Computed values

Compound, Symmetry, System, expt., Theory, Average volume per atom [Å^3/atom]
AsLuO4, P4/nbm, -, AsLuO4 (I41/amd): volume = 12.53 Å³/atom (diffraction), DFT (PBEsol), 11.1
stannite Cu2ZnGeSe4, I-42m, +1.5% biaxial strain in the (110) plane, unstrained Cu2ZnGeSe4 (I-42m): volume = 21.73 Å³/atom (diffraction), PET-OMat-S (machine-learned potential), 23.0
Co2Fe2Pd3, R3m, -, -, MACE-MPA-0 (machine-learned potential), 13.5
Cu3Se2, R32, under 12 GPa, Cu3Se2 (P-421m) at ambient pressure: volume = 17.54 Å³/atom (diffraction), HISS, 15.1
CF5NS2, P-1, -, volume = 15.72 Å³/atom (diffraction), r2SCAN+D3(BJ), 14.3
AlAuS2, I-42d, -, -, PET-OMAD-S (machine-learned potential), 20.5
Ca3Ga2O6, I4/mmm, -, -, hybrid DFT (HSE06), 12.3
CCuN, R3m, -, -, r2SCAN+D3(BJ), 14.8
hexagonal GePd2, -, -, -, DFT (PBEsol), 14.7
monoclinic GaTe, C2/m, -, volume = 29.94 Å³/atom (diffraction), rev-vdW-DF2, 30.4
CuSeTl, P6_3/mmc, -, -, DFT (LDA), 21.7
ordered SnS0.75Te0.25, Amm2, +1.6% isotropic strain within the (100) plane, -, SevenNet-0 (machine-learned potential), 28.6
Ti2W5, Fmmm, -, -, DFT (r2SCAN), 16.0
Br2NbS, C2, -, -, HSE06+D3, 27.0
InPbSb, P6_3mc, -3% isotropic strain within the (0001) plane, -, DFT (r2SCAN), 30.7
SnB2MoO6, R-3, -, -, MACE-MPA-0 (machine-learned potential), 11.9
Ti2Mo2Ru, I4/mmm, -, -, DFT (r2SCAN), 15.2
CdMo3, Pm-3n, -, -, MS-B86bl, 16.2
SrPb4Se4S, Immm, -, -, DFT (r2SCAN), 29.2
ordered In4.5Ga0.5Pb, P4/mmm, +0.5% isotropic strain within the (010) plane, -, DFT (PBEsol), 26.1
CoNi9Pt2, P-3m1, -1% isotropic strain within the (0001) plane, -, DFT (PBEsol), 11.1
C2Si2Sn, R3m, -, -, r2SCAN+rVV10, 14.5
AlAs2B3N2, Pmm2, -, -, rev-vdW-DF2, 14.3
Sn2Te, P6_3/mmc, -, -, BLYP, 34.1